- TaMo<sub>8</sub> (I4/mmm): DFT (r2SCAN) V/N 15.9 A^3/atom
- InRhF<sub>6</sub> (R-3): DFT (PBEsol) V/N 13.2 A^3/atom
- MnFeAu<sub>4</sub>Ga<sub>2</sub> (P4/mmm): DFT (PBEsol) total magnetic moment per atom 0.85 μB/atom
- U<sub>2</sub>Pd<sub>2</sub>Sn (P4/mbm): hybrid DFT (HSE06) calculated bandgap energy 0.00 eV [measured: band gap 0 eV (a metal, no gap)]